First-principles data

Task: estimate the HSE result for BaGeN$_2$ (space group P4/nmm).
Answer: lowest zone-center optical phonon frequency (negative if imaginary) 72.24 1/cm

Q: What does HSE give for ordered NbAs$_{0.125}$P$_{0.875}$ (space group Cmm2) (under 12 GPa) (remark: doubtful)?
A: The calculated energy gap is 0.20 eV.

Task: estimate the HSE result for Hf$_3$ZrCN$_3$ (space group Pm$\bar{3}$m).
Answer: heat of formation -1.67 eV per atom

Q: What does rVV10 give for W$_3$Se$_4$Te$_2$ (space group P$\bar{3}$m1) (lattice parameters set to Zr$_3$Se$_4$Te$_2$ values)?
A: The lowest zone-center optical phonon frequency (negative if imaginary) is 11.30 1/cm.

Q: What does MACE-MPA-0 (machine-learned potential) give for NaAlSe$_2$ (space group C2) (remark: without LO-TO splitting)?
A: The highest optical phonon frequency at Γ is 411 1/cm.

Q: What does r²SCAN give for Mo$_6$IrPt (space group P4/mmm)?
A: The unit cell dimension a is 3.946 Å, the cell length c is 7.865 Å, the ρ is 13.05 g/cm³ and the mean NN distance is 2.778 Å.

Q: What does MACE-MPA-0 (machine-learned potential) give for HfNiSi (space group I4/mmm)?
A: The heat of formation is -0.80 eV per atom.

Task: estimate the WC result for ordered Mg$_{0.5}$Hg$_{0.5}$S (space group R3m) (under 3 GPa).
Answer: calculated energy gap 0.82 eV

Q: What does GGA-PBEsol give for ScRuRh2B (space group P4/mmm)?
A: The V/N is 13.5 Å³/atom.

Task: estimate the HSE result for scheelite-type lutetium orthovanadate.
Answer: calculated energy gap 4.18 eV
In experiments on LuVO4 (I41/amd), the band gap is 3.87 eV (luminescence excitation spectra).

Q: What does HSE06+BSE give for alpha-cristobalite silica (space group P4$_1$2$_1$2) (+3% [001] uniaxial strain)?
A: The binding energy of the first direct exciton is 1.294 eV and the refractive index at λ = 589 nm from the Bethe–Salpeter equation is 1.513.
Experiment gives unstrained SiO2 (low-cristobalite, P41212) a refractive index of 1.484 (at 589 nm, 298 K, synthetic, mean index, white light, immersion). Experiment gives unstrained SiO2 (α-quartz, P3121) an exciton binding energy of 0.6 eV (single crystal, approximate, absorption edge minus first exciton peak).

Task: estimate the WC result for Ca$_3$GeO (space group Imma) (remark: doubtful: the gap is so narrow that the bands may be crossed or inverted).
Answer: calculated energy gap 0.08 eV
In experiments on it, the band gap is 0.8 eV (powder, diffuse reflectance).

Q: What does HSE06+D3(BJ) give for GdHBr$_2$ (space group P6$_3$/mmc)?
A: The heat of formation is -1.87 eV per atom.

Task: estimate the PET-OMat-S (machine-learned potential) result for ScPtCoIn (space group F$\bar{4}$3m).
Answer: heat of formation -0.59 eV per atom

Task: estimate the r²SCAN result for Fr$_2$CsK$_3$Br$_6$ (space group C2/m).
Answer: hole conductivity effective mass (directional harmonic mean) 1.497 m_0, highest zone-center phonon frequency of the computed cell 117.0 1/cm and FrKBr$_2$–CsKBr$_2$ mixing energy (R$\bar{3}$m endmembers as reference) 0.451 meV/atom

Task: estimate the AM05+U result for Ag$_2$S$_3$ (space group Fdd2).
Answer: calculated energy gap 0.91 eV